Calculated properties

## HfMoCN in P3m1
r2SCAN+rVV10 results
electronic density of states near the Fermi level (within about 0.2 eV): 0.357 states/eV per atom

## Ruddlesden-Popper barium orthostannate in #139, -1% [110] uniaxial strain
GGA-PBEsol results
median photon energy of the optical transitions: 8.167 eV
total energy per atom referenced to zero strain: 0.868 meV atom⁻¹
tension-positive uniaxial stress: -1.545 GPa

## sulfur in #154, P = 0.5 GPa
OFR2 results
calculated bandgap: 2.3 eV
lab value: S (orthorhombic, Fddd) at ambient pressure: band gap = 2.6 eV

## CuCdGe<sub>2</sub>As<sub>4</sub> in #82, biaxially strained by +2.4% in the (001) plane
rev-vdW-DF2 results
remark: doubtful: the average over energy may be far from the value at the Fermi level itself, and can even change the other way
electronic density of states near the Fermi level (within about 0.2 eV): 0.477 states/eV per atom

## rock-salt titanium carbide in #225
GGA-PBEsol results
electronic density of states near the Fermi level (within about 0.2 eV): 0.149 states/eV per atom
VRH shear modulus G: 190.2 GPa
Young's modulus (Voigt–Reuss–Hill average): 461.1 GPa
elastic constant C<sub>11</sub>: 556.4 GPa
elastic constant C<sub>12</sub>: 121.8 GPa
elastic constant C<sub>44</sub>: 174.1 GPa
lab value: shear modulus = 188 GPa (isotropic average), Young's modulus = 450 GPa (fcc), C11 = 500 GPa (NaCl structure), C12 = 113 GPa (NaCl structure), C44 = 177 GPa (single crystal)

## ZnPbSeTe in #156
GGA-PBEsol results
electron effective mass m*: 0.42 mₑ

## Al<sub>2</sub>NP in #8
r²SCAN results
formation energy per atom: -1.0 eV/atom

## WRe2S2Se4 in P3m1
LDA results
remark: doubtful: it includes the strain energy of another functional's geometry
formation energy per atom: -0.4 eV/atom

## Rh<sub>2</sub>Pd<sub>2</sub>SbAs in #99, -1% [110] uniaxial strain
MACE-MPA-0 (machine-learned potential) results
mean atomic volume: 17 Å^3/atom

## BaScGeF in #129
r²SCAN results
K<sub>0</sub>: 43 GPa

## rock-salt scandium nitride in #225, biaxially strained by +0.5% in the (001) plane
r²SCAN results
mean atomic volume: 12 Å^3/atom
lab value: unstrained ScN (Fm-3m): volume = 11.46 Å³/atom (diffraction)

## AgIn3As2S2 in P-4m2
LDA results
VRH shear modulus G: 20.80 GPa
Young's modulus (Voigt–Reuss–Hill average): 56.36 GPa
elastic constant C<sub>11</sub>: 103.9 GPa
elastic constant C<sub>12</sub>: 38.34 GPa
elastic constant C<sub>13</sub>: 54.99 GPa
elastic constant C<sub>33</sub>: 78.18 GPa

## ScRh<sub>4</sub>In<sub>3</sub> in #47, +3% [010] uniaxial strain
LAK results
calculated bandgap: 0.0 eV

## Ce<sub>2</sub>CuRuSi<sub>2</sub> in #115, biaxially strained by -1.5% in the (001) plane
SevenNet-l3i5 (machine-learned potential) results
mean atomic volume: 19 Å^3/atom

## bismuth oxyfluoride in #166
SevenNet-0 (machine-learned potential) results
mean atomic volume: 16 Å^3/atom
lab value: BiOF (P4/nmm): volume = 14.57 Å³/atom (diffraction)

## MgAu4Sb2 in P42/mnm
MACE-MPA-0 (machine-learned potential) results
lowest optical phonon frequency at Γ (imaginary shown as negative): -77.09 cm⁻¹